{"formula": "BaSrMn2O6", "sg": "P-6m2", "case": "+2.4% uniaxial strain along [1-100], other dimensions held", "xc": "LDA+U", "remark": "not the ground state", "net magnetization [μB per atom]": 0.60}
{"formula": "Li4Mn5Fe3O16", "sg": "Cm", "xc": "PBE+U", "net magnetization [μB per atom]": 1.11}
{"formula": "MnGeN2", "sg": "P3m1", "case": "(0001) biaxial strain, ε∥ = +2%, ε⊥ = 0", "xc": "LDA", "remark": "not the ground state", "net magnetization [μB per atom]": 0.60}
{"formula": "LiMn6P4", "sg": "R-3m", "xc": "PBE", "net magnetization [μB per atom]": 1.00}
{"formula": "SrCaFe4O8", "sg": "Imm2", "xc": "r2SCAN", "net magnetization [μB per atom]": 0.00}
{"formula": "Ba2Mg2NiF10", "sg": "C2/m", "xc": "r2SCAN", "net magnetization [μB per atom]": 0.13}
{"formula": "ZnFe2Se4", "sg": "Fd-3m", "case": "spins ferromagnetic", "xc": "PBEsol", "net magnetization [μB per atom]": 0.29}
{"formula": "BiVN2F2", "sg": "Cmmm", "case": "+6.75% shear, axes [001] and [100]", "xc": "PBEsol", "net magnetization [μB per atom]": 0.19}
{"formula": "Pt3Ni", "sg": "Pm-3m", "case": "on the lattice of Fe3Ni", "xc": "PBEsol", "net magnetization [μB per atom]": 0.14}
{"formula": "NiWO4", "sg": "P2/c", "case": "[100] axis strained by +2.4%, remaining dimensions unchanged", "xc": "PBE", "net magnetization [μB per atom]": 0.33}
{"formula": "VCl3", "case": "atomically thin sheet", "xc": "PBE", "net magnetization [μB per atom]": 0.50}
{"formula": "Li2Cr3TeO8", "sg": "R-3m", "case": "(10-10) biaxial strain, ε = +0.75%", "xc": "mBJ", "net magnetization [μB per atom]": 0.57}
{"formula": "ScNi2VO6", "sg": "P2_1/m", "xc": "r2SCAN", "net magnetization [μB per atom]": 0.40}
{"formula": "YNi5Sn", "sg": "Pnma", "xc": "PBE", "net magnetization [μB per atom]": 0.00}
{"formula": "K2NiVF7", "sg": "Imma", "xc": "PBE+U", "net magnetization [μB per atom]": 0.36}
{"formula": "Sr2RhO4", "sg": "I4/mmm", "xc": "PBEsol", "net magnetization [μB per atom]": 0.13}
{"formula": "Co2PtNi", "sg": "C2/m", "case": "+3.6% biaxial strain in the (001) plane", "xc": "PBEsol", "net magnetization [μB per atom]": 1.12}
{"formula": "Ti3Ag5", "sg": "P4/mmm", "xc": "PBEsol", "net magnetization [μB per atom]": 0.20}
{"formula": "MnPS3", "sg": "C2/m", "case": "(001) biaxial strain, ε = +3%", "xc": "rSCAN", "net magnetization [μB per atom]": 0.00}
{"formula": "EuBi3", "sg": "P4/mmm", "case": "(001) biaxial strain, ε = +1.5%", "xc": "PBEsol", "net magnetization [μB per atom]": 0.00}
{"formula": "Fe5Co3", "sg": "Im-3m", "xc": "LDA", "net magnetization [μB per atom]": 2.24}
{"formula": "Lu12Cr2Sn3", "sg": "I4/mmm", "xc": "PBE", "net magnetization [μB per atom]": 0.00}
{"formula": "TiMoHf2", "sg": "Fm-3m", "xc": "WC", "net magnetization [μB per atom]": 0.41}
{"formula": "Li6Mn2O7", "sg": "C2/m", "xc": "PBE+U", "net magnetization [μB per atom]": 0.00}
{"formula": "TbCdAs", "sg": "P-6m2", "case": "at the lattice parameters of TbInAs", "xc": "PBEsol", "net magnetization [μB per atom]": 1.96}
{"formula": "Fe4CdB4Pb", "sg": "Cmmm", "xc": "PBE", "net magnetization [μB per atom]": 0.45}
{"formula": "ErGa3", "sg": "Pm-3m", "case": "at 15 GPa", "xc": "PBE", "remark": "doubtful: the run may have ended in a false, metastable or unconverged electronic or spin state", "net magnetization [μB per atom]": 0.63}
{"formula": "PdFe", "sg": "Pm-3m", "xc": "PBEsol", "remark": "not the ground state", "net magnetization [μB per atom]": 1.71, "experiment": "Fe0.5Pd0.5 (alloy, Fm-3m): saturation moment per atom 1.586 μB"}
{"formula": "GdLaBr6", "case": "atomically thin sheet, at the lattice parameters of GdYBr6", "xc": "r2SCAN", "net magnetization [μB per atom]": 0.88}
{"formula": "FePt2", "sg": "I4/mmm", "case": "at the lattice parameters of FeNi2", "xc": "PW91", "net magnetization [μB per atom]": 0.83}
{"formula": "KCrS2", "sg": "R-3m", "case": "-3.6% biaxial strain in the (0001) plane", "xc": "PBEsol", "net magnetization [μB per atom]": 0.75}
{"formula": "MoW6Co", "sg": "P-6m2", "xc": "r2SCAN", "net magnetization [μB per atom]": 0.19}